Simulation summary

* orthorhombic Cd1 Mg5 Se3 Te3 (Pmm2, orthorhombic): GGA-PBEsol shear modulus (Hill average) 34.38 GPa, Young's modulus (Hill average) 85.75 GPa, highest zone-centre vibration of the computed cell 267.8 cm⁻¹, Poisson's ratio (Hill average) 0.247, longitudinal speed of sound in a polycrystal 4.496 km/s, transverse speed of sound in a polycrystal 2.606 km/s
* trigonal barium silicide (P3̄m1, trigonal), (101̄0) plane strained biaxially by +1.5%, remaining dimensions unchanged: SOGGA (remark: without LO-TO splitting) highest zone-center phonon frequency 416 cm⁻¹ [experiment: BaSi2 (orthorhombic, Pnma): highest zone-centre phonon = 486 cm⁻¹ (film, Raman microscopy)]
* monoclinic Al1 Ga2 V3 Zn6 (C2/m, monoclinic): PET-OMat-S (machine-learned potential) volume 14.2 Å³ per atom
* cubic Al1 O3 Sr1 (Pm3̄m, cubic), under +3% shear between [110] and [001]: AM05 density of states within about 0.2 eV of the Fermi level 0.746 states/eV per atom, energy relative to the unstrained cell 2.037 meV/atom, shear stress 2.076 GPa
* tetragonal Ac1 B1 Li2 Se4 (I4̄2m, tetragonal): PET-OMat-S+D3(BJ) (machine-learned potential) shear modulus (Hill average) 28.47 GPa, Young's modulus (Hill average) 73.82 GPa, elastic constant C11 105.8 GPa, elastic constant C12 42.50 GPa, elastic constant C13 42.87 GPa, elastic constant C33 80.67 GPa
* Ba4Ge2SeS7 (P1): GGA-PBEsol shear modulus (Hill average) 16.05 GPa, Young's modulus (Hill average) 41.14 GPa, Poisson's ratio (Hill average) 0.282, longitudinal speed of sound in a polycrystal 3.475 km/s, transverse speed of sound in a polycrystal 1.915 km/s
* rhombohedral Ag2 Ga1 In1 O4 (R3̄m, rhombohedral), (1+1) SL: r²SCAN volume 13.3 Å³ per atom
* triclinic Al1 Cu2 In1 S2 Se2 (P1, triclinic): PET-MAD-S 1.6 (machine-learned potential) volume 21.3 Å³ per atom
* trigonal Al1 C2 Nb2 Ti1 (P3m1, trigonal): HSEsol computed band gap 0.00 eV
* B2 ScCu (Pm-3m): GGA-PBEsol density 5.435 g/cm³, mean distance to the nearest neighbour 2.782 Å, lattice constant a 3.212 Å, mean distance from the Cu site to its 8 nearest neighbours 2.782 Å [experiment: a = 3.257 Å (experimental lattice constant quoted from earlier work)]
* triclinic antimony(III) bromide (P1̄, triclinic), at p = 4 GPa: evGW0@r²SCAN computed smallest direct gap 3.013 eV
* monoclinic K1 O3 Zr1 (C2/m, monoclinic): GGA-PBEsol elastic Debye temperature 443.1 K
* rhombohedral Cd3 Hg1 S4 (R3m, rhombohedral): GGA-PBEsol lowest optical phonon at the zone centre (negative if imaginary) 24.91 cm⁻¹
* cubic Cd1 Hg3 Te4 (P4̄3m, cubic): Hartree-Fock computed band gap 5.78 eV
* monoclinic Po1 Se4 Te1 (C2, monoclinic): HSE06+D3(BJ) mean electron effective mass 0.12 electron masses
* tetragonal Cd1 Mg1 O4 Zn2 (I4̄m2, tetragonal): r²SCAN formation energy -1.77 eV per atom
* monoclinic Pb2 Se6 Te1 (C2/m, monoclinic): r²SCAN (remark: doubtful) density of states within about 0.2 eV of the Fermi level 0.152 states/eV per atom
* monoclinic lanthanum yttriate (C2/m, monoclinic): vdW-DF-cx computed band gap 3.86 eV
* Ba4Se3Te (Pmmm): GGA-PBEsol hole mass (harmonic mean over directions) 0.438 m_e, shear modulus (Hill average) 21.31 GPa, Young's modulus (Hill average) 53.80 GPa, Poisson's ratio (Hill average) 0.262, longitudinal speed of sound in a polycrystal 3.583 km/s, transverse speed of sound in a polycrystal 2.034 km/s
* InGa3As3N (Pm), +2.4% uniaxial strain along [001]: r²SCAN+D3(BJ)-ATM computed band gap 0.00 eV
* tetragonal Au2 Ni1 Zn1 (I4̄m2, tetragonal): r²SCAN+rVV10 density of states within about 0.2 eV of the Fermi level 0.352 states/eV per atom, mean Fermi velocity 7.538 10⁵ m/s
* triclinic P1 S2 Se2 Tl1 (P1, triclinic): r²SCAN lowest optical phonon at the zone centre (negative if imaginary) 53.51 cm⁻¹, mean electronic relative permittivity 7.253, long-wavelength refractive index (mean over directions) 2.693
* tetragonal Hf1 Si1 Ta1 (P4/nmm, tetragonal): HSE12 density of states within about 0.2 eV of the Fermi level 0.278 states/eV per atom
* tetragonal Ca1 Fe2 P1 Si1 (I4mm, tetragonal): optB88-vdW volume 14.9 Å³ per atom